Calculated properties

According to PBE, Au on Pt(111) has a centre of gravity of the d band of -3.36 eV, a minimum exchange energy with the second layer of 0.21 eV, an OH scaling-relation residual of 0.13 eV and an ORR overpotential η_ORR of 0.723 V. At the r2SCAN level, the vanadium gold aluminum carbide V₆Au₄Al₂C₃ [R-3m, no. 166] shows a formation enthalpy of -0.44 eV atom⁻¹. According to r2SCAN, the sodium gallium oxide NaGaO₂ [R-3m, no. 166] has an average volume per atom of 10.2 Å³ per atom. In experiments on NaGaO2 (Pna21), the volume is 13.12 Å³/atom (diffraction). At the r2SCAN+rVV10 level, the thorium arsenide ThAs₂ [Pnma, no. 62] shows a total magnetic moment per atom of 0.00 μB per atom. According to HSE (33% exact exchange) defect energies in mass action, SnS:Na ([Na] = 10^19.55 cm⁻³, growth temperature 550 °C, anion share 1) (remark: in holes, at the solubility limit) has a log10 of the doping limit per cubic centimeter of 19.91. At the r2SCAN level, the barium osmium fluoride BaOsF₆ [R-3, no. 148] shows a formation enthalpy of -2.83 eV atom⁻¹. At the BEEF-vdW, with faces that a learned potential relaxed and DFT didn't level, Gd₃O₄I [R-3m, no. 166] shows a 5 nm particle formation energy from slabs optimized with a machine learning potential rather than DFT of -3.027 eV atom⁻¹. At the r2SCAN level, Ni₇Ga₈ intermetallic [Pm-3m, no. 221] shows a formation enthalpy of -0.35 eV atom⁻¹. According to r2SCAN, Cs₂Ba₂Mg₃(CO₃)₆ [R-3, no. 148] has a density ρ of 3.79 g/cm³, a formation energy with respect to competing phases of 23 meV atom⁻¹ and a cohesive energy per atom of 5.67 eV atom⁻¹. According to r2SCAN+rVV10, PbVO3Cl [P21/c] (no spin) has a density ρ of 6.12 g/cm³ and a cohesive energy per atom of 5.02 eV atom⁻¹. At the r2SCAN level, the (101) facet of molybdenum germanide MoGe₂ [Pnma, no. 62] shows a work function Φ of 4.55 eV. According to r2SCAN+rVV10, the barium ytterbium silicide BaYb₃Si₅ [Cmcm, no. 63] has a total magnetic moment per atom of 0.00 μB per atom. According to PBE, the (102) facet of LaRuPO [P4/nmm, no. 129] has a surface energy σ of 1.12 J/m2. At the HSE06 level, Ac₂ZnGeO₆ [Fm-3m, no. 225] shows a theoretical minimum direct band gap of 4.64 eV. At the r2SCAN level, Ra₂SrTeO₆ [Fm-3m, no. 225] (remark: without LO-TO splitting) shows a highest optical phonon frequency at Γ of 725 cm-1. At the HSE06+D3 level, PbGeP₂S₆ [P2₁, no. 4] shows a theoretical minimum direct band gap of 2.81 eV, a density ρ of 4.06 g/cm³ and a formation energy with respect to competing phases of 16 meV atom⁻¹.